Simulation summary

Q: What does DFT (LDA) give for Sb substituting for Sn in TiSn2S6 (P-31m) (16.7% Sb)?
A: The density of states N(E) averaged over approximately EF ± 0.4 eV is 0.268 states/eV per atom.

Task: estimate the N12 result for Cd2Hg4Zn6Te3Se9 (Fmm2) (remark: doubtful: it includes the strain energy of another functional's geometry).
Answer: heat of formation -0.40 eV per atom

Task: estimate the DFT-r2SCAN result for a (11-20)-oriented surface of hexagonal LuScO3 (lutetium scandium oxide) (P6_3/mmc) (5.3 Å film).
Answer: CBM depth below vacuum 1.72 eV

Q: What does DFT-PBEsol give for a neutral Au vacancy (next to 4 Al and 8 Pd) in Pd4Au3Al (I4/mmm) (32-atom cell, from the pure elements)?
A: The E_f is 1.25 eV.

Task: estimate the r2SCAN-L result for cubic NbCo4Ni (F-43m).
Answer: density of states N(E) averaged over approximately EF ± 0.4 eV 1.302 states/eV per atom, electron spin polarization in an energy window around EF -60.98 % and maximum local spin moment 1.418 μB

Q: What does DFT-PBEsol give for a (110) film of TiMo2 (about 11 Å thick, with Ta for the outermost Ti) (remark: doubtful)?
A: The density of states N(E) averaged over approximately EF ± 0.2 eV is 0.754 states/eV per atom.

Task: estimate the DFT-r2SCAN result for tetragonal AgCu2Al (1 1 0) (P4mm) (4.3 Å film).
Answer: mean nearest-neighbour distance 2.498 angstrom and closest atom–atom distance 2.432 angstrom

Task: estimate the HSE12s+SOC result for tetragonal InAs (indium monoarsenide) (P4_2/mnm).
Answer: computed energy gap 0.44 eV
In experiments on InAs (F-43m), the band gap is 0.36 eV.

Q: What does DFT-PBEsol give for a (0 0 1)-oriented surface of monoclinic SrTeO4 (strontium tellurate) (C2/c) (8.2 Å film)?
A: The γ_surf is 0.88 J/m2.

Q: What does DFT-HSE06 give for the (110) surface of Fe2Pt5Ni3 (P4/mmm) (7.6 Å film)?
A: The WF is 4.61 eV.

Q: What does DFT-PBEsol give for substitutional Al on the Si site (next to 5 Hf, 3 Pd and 1 Si) in monoclinic Hf2PdSi2 (C2/m) (1 in 12)?
A: The density of states N(E) averaged over approximately EF ± 0.4 eV is 0.434 states/eV per atom.

Q: What does DFT-r2SCAN give for tetragonal CuZnCdInS4 (I-4)?
A: The average volume per atom is 21.7 Å³ per atom.

Q: What does SCAN+rVV10 give for a neutral Zr vacancy in LaZrGe (P4/nmm) (24-atom cell, from the pure elements) (remark: doubtful: it includes the strain energy of another functional's geometry)?
A: The E_f is 1.76 eV.

Q: What does DFT-r2SCAN give for tetragonal Y2Pt9Sb (P4/mmm)?
A: The lattice parameter a is 4.083 angstrom and the lattice constant c is 12.22 angstrom.

Task: estimate the DFT-PBEsol result for orthorhombic Sc6Ru5Ge (0 0 1) (Immm) (20.2 Å film).
Answer: γ_surf 2.23 J/m2

Q: What does BEEF-vdW give for Zn3Ga5 (R-3m)?
A: The K0 is 44 GPa.

Task: estimate the DFT-HSE06 result for monoclinic Pt2Ni8Ga (1 0 0) (C2/m) (12.3 Å film).
Answer: magnetic moment per atom 0.69 μB/atom

Task: estimate the DFT-HSE06 result for monoclinic Li2SnS3 (Cc).
Answer: ρ 2.861 g/cm3, mean nearest-neighbour distance 2.382 angstrom, lattice parameter a 6.872 angstrom, unit-cell parameter b 12.01 angstrom, lattice constant c 6.759 angstrom and ∠(a, c) of the conventional cell 107.8 deg
When Li2SnS3 (monoclinic, C2/c) is measured, the density is 3.507 g/cm³ (X-ray density).

Task: estimate the EAM (force field) result for monoclinic Fe3Co6NiPd5 (Cm) (remark: doubtful).
Answer: mixing enthalpy with respect to R3m FeCo2Ni2 and R3m FeCo2Pd2 4.678 meV/atom

Q: What does DFT-r2SCAN give for substitutional Ag on the Ru site (site 3 of 4) in hexagonal Ru7Rh2Pt (P-6m2) (14.3% Ag)?
A: The lattice parameter a is 2.717 angstrom, the lattice constant c is 22.04 angstrom, the average nearest-neighbor distance at the 12-coordinate dopant site is 2.799 angstrom and the relative variation of the volume per atom is 2.530 %.

Q: What does DFT-r2SCAN give for orthorhombic ZrTa2MoGe2 (Fmm2)?
A: The lattice parameter a is 5.286 angstrom, the unit-cell parameter b is 8.836 angstrom, the lattice constant c is 8.794 angstrom, the ρ is 11.23 g/cm3, the mean nearest-neighbour distance is 2.670 angstrom and the average distance d_avg from Ge to the 10 nearest atoms is 2.679 angstrom.

Q: What does DFT-r2SCAN give for Cr3AgO8 (P-1)?
A: The computed width of the largest electronic gap close to EF is 0.897 eV and the computed occupied-unoccupied gap is 0.897 eV.

Q: What does SevenNet-0 (machine-learned potential) give for orthorhombic Pd2AuCu2 (Cmcm)?
A: The heat of formation is -0.11 eV per atom.

Task: estimate the DFT-PBEsol result for substitutional Ag on the Au site (site 2 of 2) in orthorhombic Au3Cu (Pmmn) (1 in 24).
Answer: substitution energy 0.00 eV